Simulation summary

* Zr$_{3}$CN$_{2}$(10$\bar{1}$0) in P$\bar{3}$m1, trigonal, 8.5 Å film: RPBE (remark: doubtful: it includes the strain energy of another functional's geometry) surface energy 2.41 J/m2
* ordered Mg$_{0.5}$Zn$_{0.5}$O(11$\bar{2}$0) in R3m, rhombohedral, 8.0 Å film: LDA surface energy 1.42 J/m2
* ordered In$_{0.5}$Ga$_{0.5}$Se(1 1 0) in P4/mmm, tetragonal, 11.3 Å film: PBEsol+D3(BJ) vacuum work function 4.40 eV
* tetragonal WSi2 in I4/mmm: AM05 DOS within ~0.2 eV of E$_{F}$ 0.080 states/eV per atom
* ordered AlSe$_{0.5}$S$_{0.5}$ in R3m, rhombohedral, sheet, 3 layers: r²SCAN+D4 theoretical minimum direct energy gap 2.817 eV
* In4TeSeS2 in Pm: LDA average electron effective mass 0.09 mₑ
* MnTe in P6$_{3}$/mmc, hexagonal, Al substituting for Mn ($\mathrm{Al_{Mn}}$), 1 in 18: MACE-MPA-0 (machine-learned potential) substitution energy E$_{sub}$ -0.07 eV
* Cu2Sb in P4/nmm: vdW-DF2 (remark: doubtful: it includes the strain energy of another functional's geometry) E$_{f}$ 0.32 eV atom⁻¹; vs observed: formation enthalpy = -12 kJ/mol, or -0.04 eV/atom (thermochemical compilation)
* ordered AlSb$_{0.5}$As$_{0.5}$ in P$\bar{4}$m2, tetragonal: r²SCAN+D3(BJ) shear modulus (VRH average) 38.05 GPa, modulus of elasticity (Hill average) 95.90 GPa, mixing energy relative to AlAs and AlSb in the F$\bar{4}$3m structure 39.51 meV/atom, ν$_{VRH}$ 0.260, isotropic aggregate V$_{P}$ 5.385 km s⁻¹, transverse acoustic velocity v$_{T}$ in polycrystalline form 3.066 km s⁻¹
* InAlN2 in R3m, (11-20) surface, 10.0 Å film: LDA ionisation energy 5.51 eV
* Cu$_{2}$As in P4/nmm, tetragonal: r²SCAN cell volume per atom 14.0 Å^3/atom; vs observed: volume = 14.21 Å³/atom (diffraction)
* BaRuNiAs$_{2}$ in I$\bar{4}$m2, tetragonal, neutral Ba vacancy defect ($\mathrm{Vac_{Ba}}$), 25-atom cell: GGA-PBEsol DOS within ~0.4 eV of E$_{F}$ 0.653 states/eV per atom
* Nb$_{2}$Cd$_{3}$SbP$_{3}$ in R3m, rhombohedral: PET-OMAD-S (machine-learned potential) bulk elastic modulus 92 GPa
* ordered Ga$_{0.6}$Al$_{0.4}$As$_{0.2}$Sb$_{0.8}$(0 1 0) in Cm, monoclinic, 6.4 Å film: GGA-PBEsol surface energy 0.63 J/m2
* Cu$_{3}$Ga(0001) in P6$_{3}$/mmc, hexagonal, 4.3 Å film: PW91 (remark: doubtful) DOS within ~0.2 eV of E$_{F}$ 0.264 states/eV per atom
* LiSn(1 1 0) in P2/m, monoclinic, 8.1 Å film: GGA-PBE surface energy 0.44 J/m2
* ordered Al$_{0.75}$In$_{0.25}$N in P6$_{3}$mc, hexagonal: RPBE (remark: doubtful: it includes the strain energy of another functional's geometry) mixing energy relative to AlN and InN in the P63mc structure 44.27 meV/atom
* HfO$_{2}$(1 0 0) in P4$_{2}$/nmc, tetragonal, 7.1 Å film: r²SCAN surface energy 1.23 J/m2
* PtAgCuZn(1 1 0) in Pmm2, orthorhombic, 4.5 Å film: r²SCAN+D3(BJ)-ATM+SOC (remark: doubtful: the k-mesh, or the interpolation on it, may be too coarse) vacuum work function 4.82 eV
* TaMo$_{3}$S$_{4}$Se$_{4}$ in P3m1, trigonal, neutral Se vacancy defect ($\mathrm{Vac_{Se}}$) (site 2 of 4), 36-atom cell: optB88-vdW DOS within ~0.4 eV of E$_{F}$ 0.249 states/eV per atom
* Heusler LiIrGa$_{2}$(1 1 0), 8.5 Å film: GGA-PBEsol vacuum work function 4.36 eV
* TiFe in Pm-3m, (110) surface, 10.3 Å film: EAM (force field) surface energy 1.79 J/m2
* RbMg$_{2}$AsSe in I$\bar{4}$m2, tetragonal, neutral native Rb interstitial ($\mathrm{Rb_{i}}$), under -1% of biaxial strain in the (001) plane (on the ordered crystal's own axes), 25-atom cell: r²SCAN (remark: doubtful) net spin magnetisation per cell 0.113 μ_B, maximum atom-resolved spin moment 0.001 μ_B
* Sb2Te3 in Immm: GGA-PBEsol unit-cell parameter a 4.351 Å, b-axis length 6.224 Å, c 22.60 Å
* ordered Lu$_{2}$Mg$_{0.5}$Hg$_{0.5}$S$_{4}$ in F$\bar{4}$3m, cubic: GGA-PBE (remark: doubtful: it includes the strain energy of another functional's geometry) mixing energy relative to Lu$_{2}$HgS$_{4}$ and Lu$_{2}$MgS$_{4}$ in the Fd$\bar{3}$m structure 1.004 meV/atom
* NbWS$_{3}$Se in P3m1, trigonal: PBE+D3(BJ) E$_{f}$ -0.95 eV atom⁻¹
* PbZnS$_{2}$ in R3m, rhombohedral, As substituting for S ($\mathrm{As_{S}}$) (3-fold site), 1 in 14: PBE0 net spin magnetisation per cell 1 μ_B, maximum atom-resolved spin moment 0.307 μ_B
* MgZn$_{2}$O$_{3}$ in R3, rhombohedral, Cl substituting for O ($\mathrm{Cl_{O}}$) (site 3 of 4), 8.33% Cl: GGA-PBEsol theoretical largest spacing between adjacent energy levels near the Fermi level 1.312 eV, theoretical gap between the highest occupied and lowest unoccupied levels 0.000 eV; vs observed: MgZn2O3 (alloy, P63mc): band gap = 3.99 eV (film, optical transmission)
* YRu$_{3}$B$_{2}$ in P6/mmm, hexagonal, Hf substituting for Y ($\mathrm{Hf_{Y}}$), 1 in 6: PET-OMat-S (machine-learned potential) substitution energy E$_{sub}$ 0.11 eV
* LiCuO in I4/mmm, tetragonal: r²SCAN E$_{f}$ -1.30 eV atom⁻¹; vs observed: formation enthalpy = -391.9 kJ/mol (powder, 298 K, oxide melt drop solution calorimetry)
* WMoSe4 in P-6m2, Ta substituting for W, 1 in 4: PET-OMat-S+D3(BJ) (machine-learned potential) substitution energy E$_{sub}$ -0.86 eV
* LiInO$_{2}$(1 1 0) in I4$_{1}$/amd, tetragonal, 4.6 Å film: HSE06@PBE theoretical band gap 2.52 eV; vs observed: bulk LiInO2 (tetragonal, I41/amd): band gap = 4.0 eV (powder, UV-vis diffuse reflectance)